Simulation summary

B1 manganese(II) oxide by r²SCAN+U → highest magnetic moment on any atom 4.25 μB, volume magnetization μ_0M 0.00 T, energetic preference for ferromagnetism over the lowest-lying alternative ordering -71 meV per magnetic atom; vs measured: ordered moment = 5 μB (for Mn, neutron diffraction)
Cu₃Al₅ [F4̄3m] by r²SCAN, from the optical spectrum → Drude plasma frequency 6.95 eV
NaCuCO3 [Pnma] by r²SCAN+rVV10 with independent particles and HSE06's gap, at 589 nm → optical birefringence at λ = 589 nm (provided ħω is below the direct bandgap) 0.297, refractive index at 589 nm (for photon energies below the direct gap) 1.91
NbMo2Al [Fm-3m] by r²SCAN → crystal density 8.14 g/cc, E_compound − E_competing phases 226 meV/atom, cohesive energy 5.37 eV/atom, DOS at E_F 0.84 per eV per atom
ThAlSiC₂ [P3m1] by vdW-DF-cx → formation energy from the elements -0.17 eV/atom
Li₂PdP [F4̄3m] by r²SCAN → formation energy from the elements -0.68 eV/atom
YMg₂ZnN₃ [P6₃/mmc] by r²SCAN → net spin moment 0.00 μB per atom
Li₂AgCd [Fm3̄m] by r²SCAN with the coupling to phonons → γ (r2SCAN) 4.66 mJ/(mol K²)
ReAlSi [P4/nmm] by r²SCAN+rVV10 → formation energy from the elements -0.52 eV/atom
boron antimonide [F4̄3m] by r²SCAN → high-frequency dielectric constant ε_∞ 10.82, lowest optical phonon frequency at Γ 599 cm⁻¹, highest zone-centre phonon wavenumber with the longitudinal-optical (LO) correction 614 cm⁻¹, dielectric factor 1/ε∞ − 1/ε0 in the Fröhlich coupling 0.0047
CuSi₂P₃ [Cc] by HSE06+D3 → calculated E_gap 0.92 eV
Rh2MoO6 [P42/mnm] by r²SCAN → atomic volume 10.7 Å³/atom; vs measured: volume = 10.68 Å³/atom (diffraction)
PdSeCl [P4₂/mmc] by r²SCAN+rVV10 → crystal density 5.49 g/cc, E_compound − E_competing phases -41 meV/atom, cohesive energy 3.38 eV/atom, DOS at E_F 0.25 per eV per atom
lithium zinc phosphide [F4̄3m], carriers: holes by PBEsol, with HSE06's band energies → hole mobility μ_h along the most favorable axis, calculated with full matrix elements 160 cm² V⁻¹ s⁻¹, product of the hole mobility and the 3/2 power of the relative DOS effective mass 150 cm² V⁻¹ s⁻¹, τ_m (holes) 39 fs, proportion of the resistance to hole transport caused by acoustic modes 20 %, m*_DOS,h (HSE06 bands) 0.95 m_0
V₂TcRu [Fm3̄m] by r²SCAN → crystal density 9.27 g/cc, E_compound − E_competing phases 5 meV/atom, cohesive energy 5.86 eV/atom, DOS at E_F 0.82 per eV per atom
SrLa₂ON₂ [P3m1] by r²SCAN+rVV10 → net spin moment 0.00 μB per atom
LiBH₃ [C2/m] by r²SCAN → position of the strongest Raman peak between 1500 and 3000 cm⁻¹ 2335 cm⁻¹, differential Raman cross-section per unit volume of the most intense peak between 1500 and 3000 cm⁻¹ 456.4 10⁻⁹ per cm and steradian, total Raman scattering efficiency in the 1500–3000 cm⁻¹ range (excluding LO modes) 690.6 10⁻⁹ per cm and steradian, fraction of the full spectrum's integrated Raman intensity due to the strongest line from 1500 to 3000 cm⁻¹ 49 %
SrGaAsO [P6₃mc] by r²SCAN → calculated minimum direct energy gap 1.77 eV
Li2VOF5 [Imm2] by r²SCAN+rVV10 → formation energy from the elements -2.98 eV/atom
δ-tantalum nitride [Fm3̄m] by r²SCAN+rVV10 → crystal density 15.34 g/cc, E_compound − E_competing phases 384 meV/atom, cohesive energy 7.61 eV/atom, DOS at E_F 0.36 per eV per atom; vs measured: density = 15.6 g/cm³ (δ, fcc); TaN (hexagonal, P-62m): cohesive energy = 7.8 eV per atom (atomization enthalpy at 298 K, thermochemical cycle)
ThCoC₂ [Amm2] by r²SCAN → net spin moment 0.00 μB per atom
thorium tritelluride [Cmcm] by rev-vdW-DF2 → formation energy from the elements -0.95 eV/atom
YSc₂Rh [Pnma] by GGA-PBEsol → formation energy from the elements -0.50 eV/atom
Ba₂AlGeSi₂ [P6̄m2] by GGA-PBEsol → net spin moment 0.00 μB per atom